Simulation summary

1. Y2SnC (space group P63/mmc): HISS computed bandgap 0.00 eV
2. SnSe (space group P63mc): BEEF-vdW (remark: doubtful: it relaxed to a cell whose proportions differ from the given one's by over 8%) computed bandgap 0.30 eV [experimental value: SnSe (phase not stated): band gap = 0.9 eV (indirect, bulk)]
3. Cs2InCl5 (cesium indium chloride) (space group P4/mmm), +1% strain applied along the [100] axis: r²SCAN computed bandgap 3.51 eV
4. CuZnHgBTe4 (space group I-4): HSE cell volume per atom 26.3 Å^3/atom
5. Ga3Al2P4Sb (space group Cm): LAK reciprocal of the direction-averaged inverse hole effective mass 0.307 m0
6. Ta3W2Mo3 intermetallic (space group Imm2), +1% (010) biaxial strain: EAM (force field) cell volume per atom 16.7 Å^3/atom
7. AgCuAl intermetallic (space group Imma): DFT-LDA cell volume per atom 13.7 Å^3/atom
8. americium antimonide (space group R-3m): SCAN+rVV10 density of states within about 0.4 eV of the Fermi energy 2.241 states/eV per atom, largest atomic spin magnetic moment 6.603 Bohr magnetons
9. Hg2ZnSe2Te (space group I-4m2): GGA-PBEsol (remark: doubtful) c lattice constant 18.39 angstrom
10. AlGaS2Se (space group Cmc21): rev-vdW-DF2 electron band mass 0.41 m0
11. Ni2Ag2In5Bi intermetallic (space group P3m1): HSE density of states within about 0.2 eV of the Fermi energy 0.369 states/eV per atom
12. C2H9N4O4P (space group Cc), under 3 GPa: PET-OMat-S+D3(BJ) (machine-learned potential) cell volume per atom 8.0 Å^3/atom [experimental value: C2H9N4O4P (Cc) at ambient pressure: volume = 9.31 Å³/atom (293 K, diffraction)]
13. K4Au4SnPb intermetallic (space group C2): GGA-PBEsol formation energy per atom -0.26 eV/atom
14. C3H9ISn (space group P21/m): vdW-DF-cx (remark: doubtful) electron band mass 0.82 m0
15. Pd9AgBi2 (space group P4/mmm), at 4 GPa: r²SCAN cell volume per atom 16.2 Å^3/atom
16. HfZrSbP (space group P-6m2): TM formation energy per atom -1.15 eV/atom
17. TaAg6Sb (tantalum silver antimonide) (space group P4/mmm): TM density of states within about 0.2 eV of the Fermi energy 0.720 states/eV per atom
18. Ag2AlGaTe4 (silver aluminum gallium telluride) (space group Pc): r2SCANh computed Eg (direct) 1.558 eV
19. Cd5SSeTe3 (space group R3m): revTPSS computed bandgap 0.35 eV
20. Ge2SnSe2Te2 (space group C2/m), on the lattice of Ge2PtSe2Te2: r2SCAN+rVV10 computed bandgap 0.00 eV
21. AuAgCl6 (gold silver chloride) (space group P312), +1.5% (0001) biaxial strain: r²SCAN E_strain 1.191 meV/atom, direction-averaged in-plane stress σip (positive for tension) 0.676 GPa
22. HgZnSeTe (space group Pmm2): SevenNet-l3i5 (machine-learned potential) K0 42 GPa
23. MgIn2SnAs4 (magnesium indium tin arsenide) (space group Aem2): r²SCAN reciprocal of the direction-averaged inverse hole effective mass 0.096 m0, ΔE relative to the I-42m configuration 9.781 meV/atom
24. FeCo3Au3 (space group Cm): HSE magnetic moment 1.30 μ_B/atom